First-principles data

crystal	space group	case	functional	volume [Å^3/atom]	experiment
SrLa<sub>2</sub>ZnO<sub>5</sub>	Pnma, orthorhombic	-	DFT-r2SCAN	15.0	-
ZrTi2O5	P2/c	-	r²SCAN+U	11.3	-
BaFeInO4	P21	-	r²SCAN+U	13.4	-
Ca3Ti3Cu4	Pmmn	-	DFT-r2SCAN	21.5	-
NbV3O8	C2	-	r²SCAN+U	10.5	-
Bi4Te5	P-3m1	-	HSE06+D3	32.5	-
Hf<sub>2</sub>TiNbGa<sub>2</sub>	Pmc2<sub>1</sub>, orthorhombic	-	DFT-r2SCAN	18.4	-
Cu<sub>2</sub>Cd<sub>2</sub>SnSe<sub>5</sub>	C2, monoclinic	without spin polarization	r²SCAN+rVV10	25.0	-
CoGaAl	Cmcm, orthorhombic	-	DFT-r2SCAN	13.7	-
Sc<sub>3</sub>O<sub>5</sub>	P1, triclinic	-	DFT-r2SCAN	12.1	-
ZrBi<sub>2</sub>	Pnnm, orthorhombic	without spin polarization	r²SCAN+rVV10	26.9	-
Sc<sub>4</sub>MoN<sub>4</sub>	I4/mmm, tetragonal	-	DFT-r2SCAN	12.2	-
Ta2NO7	P-1	-	r²SCAN+rVV10	12.4	-
Sr2GeO3	Pnma	-	DFT-r2SCAN	16.7	-
CrIrSi<sub>2</sub>	P2<sub>1</sub>/c, monoclinic	-	DFT-r2SCAN	13.5	-
Ni6V2O11	P-3	-	r²SCAN+U	11.8	-
B2 PdCu	Pm-3m	-	OFR2	13.0	volume 13.34 Å³/atom (diffraction)
Cu2Hf2O5	P21/c	-	DFT-r2SCAN	13.3	-
ThC	P6<sub>3</sub>/mmc, hexagonal	-	DFT-r2SCAN	18.6	ThC (Fm-3m): volume 24.46 Å³/atom (diffraction)
Sc2Ta3Ir5	P-3m1	-	DFT-r2SCAN	17.8	-
CoPdGa<sub>3</sub>	P3m1, trigonal	-	DFT-r2SCAN	14.7	-
Sc2Te3	R-3	-	r²SCAN+rVV10	30.0	Sc2Te3 (Fddd): volume 29.41 Å³/atom (298 K, diffraction)
Ca<sub>2</sub>ZrO<sub>3</sub>	C2/m, monoclinic	-	DFT-r2SCAN	13.9	-
Ni2SiO4	Pnma	-	DFT-r2SCAN	10.1	volume 10.10 Å³/atom (298 K, diffraction)
Co<sub>3</sub>WN<sub>5</sub>	P6<sub>3</sub>mc, hexagonal	-	DFT-r2SCAN	9.1	-
Ga2AlSbTe6	Cm	-	r²SCAN+rVV10	33.5	-
CaY2Fe3C6	Amm2	-	DFT-r2SCAN	12.5	-
MgPtMoO<sub>6</sub>	I4<sub>1</sub>/amd, tetragonal	-	DFT-r2SCAN	12.0	-
MgMo<sub>2</sub>Se<sub>7</sub>	P-3m1, trigonal	-	r²SCAN+rVV10	22.5	-
Mn<sub>5</sub>AgGe<sub>4</sub>	P2<sub>1</sub>/m, monoclinic	-	DFT-r2SCAN	16.4	-
SrHf<sub>2</sub>CoP<sub>4</sub>	C2/m, monoclinic	-	DFT-r2SCAN	19.5	-
Ta5Ge	P21	-	DFT-r2SCAN	17.6	-